Simulation summary

Hf2ZrTiO8 (C222), (001) plane strained biaxially by +3.6% | PBE+SOC | directional harmonic mean hole mass ⟨1/mh*⟩⁻¹: 1.981 mₑ | strain energy: 20.01 meV atom⁻¹ | ⟨σ∥⟩ (tension positive): 6.435 GPa
TaSSe (P21/m) | PBE+D3(BJ) | electronic DOS in a window of about ±0.4 eV centered on the Fermi energy: 0.447 states/eV per atom | energy per atom referenced to the R3m atomic arrangement: -1.633 meV atom⁻¹
C, sheet, +1.2% uniaxial strain in its plane, at right angles to a shortest lattice vector | LCBOP (force field) | strain energy: 3.612 meV atom⁻¹ | uniaxial stress as force per unit width (positive for tension): 3.648 N/m
Na2MnNiO3 (P212121) | PBE+U | magnetic moment: 0.00 μB per atom
ordered Ga0.5Al0.5N (Cm), Cm ordering, 56% unlike pairs | PBE | atomic volume: 11.2 Å3/atom
Hg8S3Se3Te2 (P3m1) | r2SCAN+D3(BJ)-ATM | atomic volume: 29.2 Å3/atom
GaBNAs (R3m), under 2 GPa | r²SCAN | unit-cell parameter a: 3.001 Å | c-axis lattice parameter: 40.30 Å | density ρ: 5.373 g/cc | average nearest-neighbor distance ⟨dNN⟩: 1.905 Å | average Ga-site bond length (first coordination sphere): 1.919 Å
cubic SrTiO3 (Pm-3m) | PBE+U (remark: without LO-TO splitting) | top zone-centre optical mode: 531 cm-1 [measured: highest zone-centre phonon 546 cm⁻¹ (cubic perovskite, earlier experimental reports)]